## ScSbSe2Te, sheet, +2% biaxial strain in its plane
PBE results
remark: doubtful
IP: 4.83 eV

## SnPb3Te4 (Pm-3m)
PBE+rVV10L results
remark: without LO-TO splitting
ω_max(Γ): 84 cm^-1
observed: Sn0.25Pb0.75Te (alloy, Fm-3m): highest zone-centre phonon = 35.7 cm⁻¹ (film, 300 K, infrared reflectivity)

## Co4AlGe3 (R3)
MACE-MPA-0 (machine-learned potential) results
lowest zone-centre optic mode frequency (negative when imaginary): 131.7 cm^-1

## cubic Mg2Sn, +1.5% shear strain between [001] and [110]
PBE+SOC results
N(E) within ~0.2 eV of E_F: 0.097 states/eV per atom

## Fe1 Ni5 O6 (C2/m), +2% biaxial strain in the (001) plane
PBE results
remark: not the ground state
volume: 9.7 Å^3/atom

## SnGe (R-3m), +3% biaxial strain in the (0001) plane, other dimensions held
r2SCAN results
mean NN distance: 2.677 Å
shortest Sn–neighbor distance in the first coordination shell: 2.680 Å
distance from Sn to its farthest first-shell neighbor: 2.799 Å

## HfTiC2 (P4/mmm)
PBEsol results
volume: 11.2 Å^3/atom

## Pt1 S4 Zr1 (P2/m), -1.5% biaxial strain in the (100) plane
PBE+D3(BJ) results
m_e*: 0.46 mₑ